Calculated properties

Measurements on LaSe (Fm-3m) find a Debye temperature of 231 K (calorimetric, low-temperature specific heat).
Task: estimate the DFT-PBEsol result for rock-salt LaSe.
Answer: elastic stiffness coefficient c44 15.81 GPa, Poisson's ratio ν_H in the Hill approximation 0.309, aggregate compressional wave velocity V_P 4.321 km/s, transverse acoustic velocity v_T in polycrystalline form 2.271 km/s and Debye temperature from elastic constants 251.2 K